crystal & space group & system & measured & method & remark & result \\
\hline
GeSe2 & Fdd2 & at 300 K & - & r2SCAN+rVV10 & - & lattice thermal conductivity (a) 0.62 W/(m K); lattice thermal conductivity (b) 0.52 W/(m K); lattice thermal conductivity (c) 0.29 W/(m K) \\
Ba2Zn2Sb2O & P63/mmc & at 300 K & - & r2SCAN+rVV10 & - & lattice thermal conductivity (a) 3.6 W/(m K); lattice thermal conductivity (b) 3.6 W/(m K); lattice thermal conductivity (c) 2.8 W/(m K) \\
NaAlMo2O8 & C2/c & at 300 K & - & r2SCAN meta-GGA & - & lattice thermal conductivity 1.7 W/(m K); isotopically pure lattice thermal conductivity 1.7 W/(m K); lattice thermal conductivity in 100 nm grains 1.6 W/(m K); lattice thermal diffusivity 0.80 mm²/s; isochoric heat capacity 2.16 MJ/(m³ K); heat capacity weighted anharmonic linewidth percent of frequency 4.3 \\
beta-Ti2Se & - & at 600 K & - & r2SCAN meta-GGA & metallic, and in good metals electrons carry most of the heat; the lattice part leaves out scattering by electrons, so may be too high & lattice thermal conductivity 4.0 W/(m K); isotopically pure lattice thermal conductivity 4.1 W/(m K); lattice thermal conductivity in 100 nm grains 3.2 W/(m K); lattice thermal diffusivity 1.6 mm²/s; isochoric heat capacity 2.49 MJ/(m³ K); heat capacity weighted anharmonic linewidth percent of frequency 1.0 \\
TlCr3S5 & C2/m & at 600 K & - & r2SCAN meta-GGA & - & lattice thermal conductivity (a) 0.67 W/(m K); lattice thermal conductivity (b) 3.0 W/(m K); lattice thermal conductivity (c) 1.0 W/(m K) \\
MgTiRhAl & F-43m & at 600 K & - & r2SCAN meta-GGA & - & lattice thermal conductivity 5.7 W/(m K); isotopically pure lattice thermal conductivity 5.7 W/(m K); lattice thermal conductivity in 100 nm grains 4.5 W/(m K); lattice thermal diffusivity 2.1 mm²/s; isochoric heat capacity 2.66 MJ/(m³ K); heat capacity weighted anharmonic linewidth percent of frequency 2.1 \\
La2CoCrO6 & R-3 & at 600 K & - & r2SCAN+U & - & lattice thermal conductivity (a) 2.0 W/(m K); lattice thermal conductivity (b) 2.0 W/(m K); lattice thermal conductivity (c) 2.3 W/(m K) \\
SrGa4O7 & C2/c & at 300 K & - & r2SCAN meta-GGA & - & lattice thermal conductivity 4.9 W/(m K); isotopically pure lattice thermal conductivity 4.9 W/(m K); lattice thermal conductivity in 100 nm grains 3.4 W/(m K); lattice thermal diffusivity 2.2 mm²/s; isochoric heat capacity 2.20 MJ/(m³ K); heat capacity weighted anharmonic linewidth percent of frequency 1.7 \\
Er3CuGeS7 & P63 & at 600 K & - & r2SCAN meta-GGA & - & lattice thermal conductivity 0.99 W/(m K); isotopically pure lattice thermal conductivity 1.0 W/(m K); lattice thermal conductivity in 100 nm grains 0.84 W/(m K); lattice thermal diffusivity 0.49 mm²/s; isochoric heat capacity 2.02 MJ/(m³ K); heat capacity weighted anharmonic linewidth percent of frequency 5.8 \\
Co2Ge & Pnma & at 300 K & - & r2SCAN meta-GGA & metallic, and in good metals electrons carry most of the heat; the lattice part leaves out scattering by electrons, so may be too high & lattice thermal conductivity (a) 3.2 W/(m K); lattice thermal conductivity (b) 5.4 W/(m K); lattice thermal conductivity (c) 4.2 W/(m K) \\
Ba2YS3 & C2/m & at 600 K & - & r2SCAN+rVV10 & metallic, and in good metals electrons carry most of the heat; the lattice part leaves out scattering by electrons, so may be too high & lattice thermal conductivity 2.9 W/(m K); isotopically pure lattice thermal conductivity 2.9 W/(m K); lattice thermal conductivity in 100 nm grains 2.0 W/(m K); lattice thermal diffusivity 2.0 mm²/s; isochoric heat capacity 1.47 MJ/(m³ K); heat capacity weighted anharmonic linewidth percent of frequency 2.8 \\
CeSiO4 & I41/amd & at 300 K & - & r2SCAN meta-GGA & - & lattice thermal conductivity (a) 10 W/(m K); lattice thermal conductivity (b) 10 W/(m K); lattice thermal conductivity (c) 13 W/(m K) \\
FeGaRuO6 & P-31c & at 600 K & - & r2SCAN+U & metallic, and in good metals electrons carry most of the heat; the lattice part leaves out scattering by electrons, so may be too high & lattice thermal conductivity (a) 2.8 W/(m K); lattice thermal conductivity (b) 2.8 W/(m K); lattice thermal conductivity (c) 2.4 W/(m K) \\
Sr6YSc(BO3)6 & R-3 & at 300 K & - & r2SCAN meta-GGA & - & lattice thermal conductivity 1.6 W/(m K); isotopically pure lattice thermal conductivity 1.6 W/(m K); lattice thermal conductivity in 100 nm grains 1.4 W/(m K); lattice thermal diffusivity 0.73 mm²/s; isochoric heat capacity 2.25 MJ/(m³ K); heat capacity weighted anharmonic linewidth percent of frequency 3.1 \\
SrSn4Se8 & R-3m & at 300 K & - & r2SCAN+rVV10 & metallic, and in good metals electrons carry most of the heat; the lattice part leaves out scattering by electrons, so may be too high & lattice thermal conductivity (a) 1.4 W/(m K); lattice thermal conductivity (b) 1.4 W/(m K); lattice thermal conductivity (c) 0.69 W/(m K) \\
Bi2Te2S & P21/m & at 300 K & - & r2SCAN+rVV10 & - & lattice thermal conductivity 0.76 W/(m K); isotopically pure lattice thermal conductivity 0.76 W/(m K); lattice thermal conductivity in 100 nm grains 0.70 W/(m K); lattice thermal diffusivity 0.61 mm²/s; isochoric heat capacity 1.25 MJ/(m³ K); heat capacity weighted anharmonic linewidth percent of frequency 5.4 \\
Sr2TiO(PO4)2 & Cc & at 300 K & - & r2SCAN meta-GGA & - & lattice thermal conductivity 2.1 W/(m K); isotopically pure lattice thermal conductivity 2.1 W/(m K); lattice thermal conductivity in 100 nm grains 1.9 W/(m K); lattice thermal diffusivity 0.90 mm²/s; isochoric heat capacity 2.34 MJ/(m³ K); heat capacity weighted anharmonic linewidth percent of frequency 2.9 \\
Sc6WO12 & R-3 & at 600 K & - & r2SCAN meta-GGA & - & lattice thermal conductivity 3.4 W/(m K); isotopically pure lattice thermal conductivity 3.4 W/(m K); lattice thermal conductivity in 100 nm grains 2.8 W/(m K); lattice thermal diffusivity 0.99 mm²/s; isochoric heat capacity 3.37 MJ/(m³ K); heat capacity weighted anharmonic linewidth percent of frequency 6.0 \\
beta-Li2TiO3 & C2/c & at 300 K & thermal conductivity = 3 W/(m K) (polycrystal, 300 K, laser flash diffusivity and heat capacity) & r2SCAN meta-GGA & - & lattice thermal conductivity 3.0 W/(m K); isotopically pure lattice thermal conductivity 3.0 W/(m K); lattice thermal conductivity in 100 nm grains 2.7 W/(m K); lattice thermal diffusivity 0.86 mm²/s; isochoric heat capacity 3.51 MJ/(m³ K); heat capacity weighted anharmonic linewidth percent of frequency 7.3 \\
CdAlBiTe & R3m & at 600 K & - & r2SCAN+rVV10 & - & lattice thermal conductivity (a) 2.6 W/(m K); lattice thermal conductivity (b) 2.6 W/(m K); lattice thermal conductivity (c) 2.3 W/(m K) \\
Mg(VO)2(PO4)2 & C2/m & at 300 K & - & r2SCAN+U & - & lattice thermal conductivity 8.1 W/(m K); isotopically pure lattice thermal conductivity 8.1 W/(m K); lattice thermal conductivity in 100 nm grains 5.6 W/(m K); lattice thermal diffusivity 3.5 mm²/s; isochoric heat capacity 2.30 MJ/(m³ K); heat capacity weighted anharmonic linewidth percent of frequency 1.4 \\
marcasite-type FeSe2 & - & at 300 K & thermal conductivity = 7.96 W/(m K) (polycrystal, 99.7% dense, 300 K, less the electrons' part, laser flash) & r2SCAN meta-GGA & - & lattice thermal conductivity 28 W/(m K); isotopically pure lattice thermal conductivity 33 W/(m K); lattice thermal conductivity in 100 nm grains 17 W/(m K); lattice thermal diffusivity 12 mm²/s; isochoric heat capacity 2.28 MJ/(m³ K); heat capacity weighted anharmonic linewidth percent of frequency 0.23 \\
CrOCl & Pmmn & at 600 K & - & r2SCAN+U+rVV10 & - & lattice thermal conductivity 12 W/(m K); isotopically pure lattice thermal conductivity 12 W/(m K); lattice thermal conductivity in 100 nm grains 8.1 W/(m K); lattice thermal diffusivity 5.0 mm²/s; isochoric heat capacity 2.46 MJ/(m³ K); heat capacity weighted anharmonic linewidth percent of frequency 1.8 \\
Ba2Gd(BO3)2Cl & P21/m & at 300 K & - & r2SCAN meta-GGA & - & lattice thermal conductivity 1.2 W/(m K); isotopically pure lattice thermal conductivity 1.2 W/(m K); lattice thermal conductivity in 100 nm grains 1.0 W/(m K); lattice thermal diffusivity 0.66 mm²/s; isochoric heat capacity 1.84 MJ/(m³ K); heat capacity weighted anharmonic linewidth percent of frequency 4.5 \\